Calculated properties

When CaMg2Bi2 (P-3m1) is measured, the volume is 29.57 Å³/atom (173 K, diffraction). CaMg2Bi2 in P-3m1 was studied in r²SCAN, where its volume equals 30 Å³ per atom.
aragonite calcium carbonate was studied in r2SCANh, where its calculated least direct gap equals 5.93 eV.
Experimentally, B4C (R-3m) has a cohesive energy of 6.26 eV per atom. rhombohedral B4C in R-3m was studied in r²SCAN, where its cohesive energy equals 6.50 eV per atom.
Measurements on CsInTe2 (I4/mcm) find a band gap of 2.16 eV. CsInTe2 in C2/c was studied in HSEsol, where its calculated band gap equals 2.3 eV.